{"compound": "Pt3Zn3Al2", "space_group": "Pm", "system": "neutral Pt vacancy (site 2 of 3), 32-atom cell, from the pure elements", "method": "r²SCAN", "E_f [eV]": 1.69}
{"compound": "SnSiO4(100) surface", "space_group": "I-4", "system": "film thickness 13.1 Å", "method": "DFT-LDA", "surface energy [J/m²]": 0.86}
{"compound": "Mg4CuAu3Sn4", "space_group": "P-43m", "method": "GGA-PBE", "V/N [Å³/atom]": 22.3}
{"compound": "YGaAlN3", "space_group": "P2_1", "method": "MACE-MPA-0+D3(BJ) (machine-learned potential)", "V/N [Å³/atom]": 12.7}
{"compound": "ZrSi3O8", "space_group": "C2", "system": "N_O (site 2 of 4), 1 out of 16", "method": "GGA-PBEsol", "b-axis lattice constant [angstrom]": 7.666, "unit-cell parameter c [angstrom]": 7.536, "average distance from the dopant site to its 2 nearest neighbors [angstrom]": 1.698, "relative change in volume per atom [%]": 1.968}
{"compound": "Li4H8O4IBr2Cl", "space_group": "Pm", "method": "MACE-MPA-0 (machine-learned potential)", "V/N [Å³/atom]": 13.9}
{"compound": "In2CS(11-20) surface", "space_group": "R3m", "system": "film thickness 11.5 Å", "method": "r²SCAN", "valence band maximum below the vacuum level [eV]": 4.86}
{"compound": "6H-ZnS(10-10) surface", "space_group": "P6_3mc", "system": "film thickness 10.9 Å", "method": "HSE06@PBE", "valence band maximum below the vacuum level [eV]": 5.88, "expt.": "ZnS (phase not stated): ionisation energy = 7.5 eV (photothreshold)"}
{"compound": "Ti2HfCN2", "space_group": "P-3m1", "method": "SevenNet-l3i5 (machine-learned potential)", "bulk modulus [GPa]": 231}
{"compound": "Ge5SiN8", "space_group": "I-4", "system": "Bi_Ge (site 2 of 2), with 20% bismuth", "method": "r²SCAN+rVV10", "remark": "doubtful: the moment doesn't fit the electron count, so bands are partly filled on this k-mesh", "total spin moment ms of the cell [Bohr magnetons]": 0.758, "largest local spin magnetic moment μ_spin [Bohr magnetons]": 0.125}
{"compound": "MgCdTe2(110) surface", "space_group": "I-42d", "system": "film thickness 11.4 Å", "method": "PBE+D3(BJ)", "valence band maximum below the vacuum level [eV]": 5.54}
{"compound": "Bi2InSbTe6", "system": "2D form", "method": "SCAN", "remark": "doubtful", "valence band maximum below the vacuum level [eV]": 5.45}
{"compound": "LiI", "space_group": "P63mc", "method": "GGA-PBEsol", "lattice constant a [angstrom]": 4.516, "unit-cell parameter c [angstrom]": 7.292, "expt.": "LiI (P63mc): a = 4.514, c = 7.311 Å (film, X-ray diffraction)"}
{"compound": "γ-Ta5Si3", "system": "neutral C_i, 32-atom simulation cell", "method": "GGA-PBEsol", "N(E) within ~0.4 eV of EF [states/eV per atom]": 0.464}
{"compound": "Ta(110) surface", "space_group": "Im-3m", "system": "film thickness 21.1 Å", "method": "PW91", "remark": "doubtful: it includes the strain energy of another functional's geometry", "surface energy [J/m²]": 2.26, "expt.": "Ta (Im-3m): mean surface energy = 2.5 J/m² (solid at melting point)"}
{"compound": "1T-HfSe2", "system": "2D form, 2 ML", "method": "r²SCAN", "theoretical lowest direct band-gap energy E_dir [eV]": 1.735, "expt.": "bulk HfSe2 (1T, P-3m1): smallest direct gap = 2.02 eV (reflectivity)"}
{"compound": "PtNiSi2(100) surface", "space_group": "Pmn2_1", "system": "film thickness 3.5 Å", "method": "GGA-PBEsol", "remark": "doubtful", "work function [eV]": 4.51}
{"compound": "TaWS3Se", "space_group": "P3m1", "system": "As_Se, 1 out of 4", "method": "PBE+D3(BJ)", "lattice constant a [angstrom]": 3.262, "unit-cell parameter c [angstrom]": 12.10, "average distance from the dopant site to its 3 nearest neighbors [angstrom]": 2.565, "relative change in volume per atom [%]": -0.409}
{"compound": "Mg2HgZn2Te5", "space_group": "R3m", "method": "PET-OMat-S (machine-learned potential)", "remark": "without LO-TO splitting", "highest-frequency Γ mode without LO–TO splitting [1/cm]": 273}
{"compound": "TaWC", "space_group": "P3m1", "system": "neutral W-on-Ta antisite, 27-atom cell, from the pure elements", "method": "WC", "remark": "doubtful: it includes the strain energy of another functional's geometry", "E_f [eV]": 1.05}
{"compound": "Ru2CoCuAl8", "space_group": "P4/mmm", "method": "GGA-PBE", "lattice constant a [angstrom]": 6.005, "unit-cell parameter c [angstrom]": 5.478}
{"compound": "Ta2O5", "space_group": "Cmmm", "system": "(010) surface, 6.6 Å film", "method": "PW91", "remark": "doubtful: it includes the strain energy of another functional's geometry", "surface energy [J/m²]": 0.64}
{"compound": "NbMo2", "space_group": "P-3m1", "system": "neutral Nb_Mo, 27-atom simulation cell", "method": "GGA-PBEsol", "average outward displacement of the defect's nearest neighbors [angstrom]": 0.021, "largest displacement magnitude among host-lattice atoms [angstrom]": 0.025}
{"compound": "ferroelectric orthorhombic HfO2(100) surface", "system": "film thickness 10.4 Å", "method": "HSE06@PBE", "theoretical band-gap energy [eV]": 5.99, "expt.": "bulk HfO2 (monoclinic, P21/c): band gap = 5.7 eV"}